DFT results

Within DFT (PBE), NaAl2I7 (Fdd2) is found to have an E_f of -0.82 eV/atom.
SiC (R3m) was studied in DFT (PBE), where its mean atomic volume equals 10.6 A^3/atom. Experiment gives SiC (P3m1) a volume of 10.35 Å³/atom (diffraction).
CrVO4-type vanadium(III) phosphate was studied in r2SCAN meta-GGA, where its E_f equals -2.55 eV/atom.
Within r2SCAN meta-GGA, orthorhombic Ga6Fe6Zr (Immm, #71) is found to have a magnetic moment of 1.07 μ_B/atom.
Within DFT (PBE), monoclinic Mo2KF7 (P2/m, #10) is found to have a mean atomic volume of 19.2 A^3/atom.
tetragonal Tb4O4BrCl3 (P4mm, #99) was studied in DFT (PBE), where its mean atomic volume equals 21.1 A^3/atom.
tetragonal ZnMn2As2 (P-4m2, #115) was studied in r2SCAN+rVV10, where its mean atomic volume equals 19.8 A^3/atom. Measurements on ZnMn2As2 (P-3m1) find a volume of 19.13 Å³/atom (diffraction).
Within HSE06 hybrid DFT, monoclinic InLa2Se4Cl (C2/m, #12) is found to have a calculated band gap E_g of 1.27 eV.
triclinic (CH5N)(S6)2 (P1, #1) was studied in rev-vdW-DF2, where its mean atomic volume equals 18.1 A^3/atom.
Within PBE against the same structure, tetragonal CsOH·2H2O (P4mm, #99) (compare: structure) is found to have an E_PBE − E_PBE(lower structure in the trial's report) of 8 meV/atom.
Within r2SCAN meta-GGA, rhombohedral CrF3 (chromium(III) fluoride) (R-3c, #167) is found to have a max. atomic moment of 2.37 μB, a saturation magnetic polarisation J_s of 0.00 T and an energy change from FM to the most stable non-FM ordering of -12.6 meV per magnetic atom. When CrF3 (R-3c) is measured, the ordered moment is 3 μB (for Cr, 4.2 K).
CuBe3AlSe5 (P1) was studied in r2SCANh, where its magnetic moment equals 0.00 μ_B/atom.
Cs2BaEuI6 (R3) was studied in DFT (PBE), where its ρ equals 3.36 g/cm3, its ΔE vs. competing phases equals 31 meV/atom and its E_coh equals 2.96 eV/atom.
Within r2SCAN+rVV10, LiAlO2 (Pna21) is found to have a magnetic moment of 0.00 μ_B/atom.
Within HSE06 hybrid DFT, Ru2TiGe (Fm-3m) is found to have a calculated E_g (direct) of 0.91 eV.
Within r2SCAN+rVV10, tetragonal BaP4 (I-4m2, #119) is found to have a ρ of 3.28 g/cm3, a ΔE vs. competing phases of 96 meV/atom and an E_coh of 3.88 eV/atom.
tetragonal NiFe3As2 (P4mm, #99) was studied in r2SCAN meta-GGA, where its max. atomic moment equals 2.93 μB, its saturation magnetic polarisation J_s equals 0.00 T, its magnitude of the spin polarization at the Fermi level equals 0.0 % and its energy change from FM to the most stable non-FM ordering equals -10.9 meV per magnetic atom.
Within r2SCAN+rVV10, NaBiSe2 (R-3m) is found to have a ρ of 6.16 g/cm3, a ΔE vs. competing phases of -77 meV/atom and an E_coh of 3.12 eV/atom. In experiments on NaBiSe2 (NaCl type, disordered cations, Fm-3m), the density is 6.4 g/cm³ (powder, pycnometer).
Within r2SCAN meta-GGA, tetragonal NiCa2O4 (I4/mmm, #139) is found to have a max. atomic moment of 0.21 μB, a saturation magnetic polarisation J_s of 0.03 T, a magnitude of the spin polarization at the Fermi level of 50 % and an energy change from FM to the most stable non-FM ordering of 5 meV per magnetic atom.
tetragonal CrMnCuO4 (P4122, #91) was studied in HSE06 hybrid DFT, where its E_g (HSE06) equals 0.82 eV.
Cu3SnS5 (R3m) was studied in r2SCAN meta-GGA, where its calculated band gap E_g equals 0.00 eV.
ScNi (Cmcm) was studied in r2SCAN meta-GGA, where its shear modulus μ equals 30 GPa and its E-modulus equals 82 GPa.
cubic CrTi3C4 (Pm-3m, #221) was studied in r2SCAN meta-GGA, where its magnetic moment equals 0.00 μ_B/atom.
tetragonal MoHfBa2O6 (P4/mmm, #123) was studied in r2SCAN+U, where its ρ equals 7.60 g/cm3.
rhombohedral Cr3Fe3O8 (R-3m, #166) was studied in r2SCAN meta-GGA, where its E_f equals -2.01 eV/atom.
orthorhombic KRbO2 (Imm2, #44) was studied in r2SCAN meta-GGA, where its E_f equals -1.14 eV/atom.
Within r2SCAN+rVV10, triclinic MgPuO2(OH)4·2H2O (P1, #1) is found to have a calculated band gap E_g of 1.45 eV.
Within r2SCAN meta-GGA, orthorhombic RuCo2YB2 (Cmmm, #65) (treated as non-magnetic) is found to have a ρ of 7.94 g/cm3, an E_coh of 5.80 eV/atom and a total density of states (TDOS) at E_F of 0.561 per eV per atom.
Within r2SCAN+U, triclinic Fe2CsO4 (P-1, #2) (remark: the magnetic order is undecided) is found to have a magnetic moment of 0.00 μ_B/atom.
Within r2SCAN meta-GGA, monoclinic Li2TiO3 (lithium metatitanate) (C2/m, #12) is found to have a magnetic moment of 0.00 μ_B/atom.
Within r2SCAN meta-GGA, monoclinic Eu2SiS4 (europium thiosilicate) (P21, #4) is found to have a max. atomic moment of 6.88 μB, a saturation magnetic polarisation J_s of 0.98 T and an energy change from FM to the most stable non-FM ordering of 3 meV per magnetic atom.
tetragonal V2CdMg6O12 (I41/amd, #141) was studied in r2SCAN+U, where its mean atomic volume equals 11.0 A^3/atom.